DFT results

Task: estimate the AM05 result for SrAg₂ZrTe₄ (Cmm2).
Answer: average volume per atom 30.9 A^3/atom

Q: What does CHGNet 0.3.0 (machine-learned potential) give for Au₂In (P6₃/mmc) (at a pressure of 2.5 GPa)?
A: The average volume per atom is 19.2 A^3/atom.

Task: estimate the PET-MAD-S 1.6 (machine-learned potential) result for TaTi3Si4 (Pmmm) (at 3 GPa).
Answer: average volume per atom 14.4 A^3/atom

Q: What does EAM (force field) give for TiWMoNi (F-43m)?
A: The average volume per atom is 15.3 A^3/atom.

Q: What does r2SCAN meta-GGA give for ordered Hf₀.₂₅Ti₀.₇₅Si (Pmmm) (at a pressure of 5 GPa)?
A: The average volume per atom is 14.6 A^3/atom.

Q: What does GGA-PBE give for pyrochlore La₂Ti₂O₇ (Fd-3m) (biaxially strained by +3% in the (001) plane)?
A: The average volume per atom is 13.5 A^3/atom.
When unstrained La2Ti2O7 (P21) is measured, the volume is 12.65 Å³/atom (diffraction).

Task: estimate the PET-OMat-S (machine-learned potential) result for C54-TiSi₂ (at a pressure of 5 GPa).
Answer: average volume per atom 13.7 A^3/atom
Experimentally, TiSi2 (Fddd) at ambient pressure has a volume of 14.14 Å³/atom (diffraction).

Q: What does GGA-PBEsol give for Ga6N5P (Cm) (+4.5% biaxial strain in the (001) plane)?
A: The average volume per atom is 13.3 A^3/atom.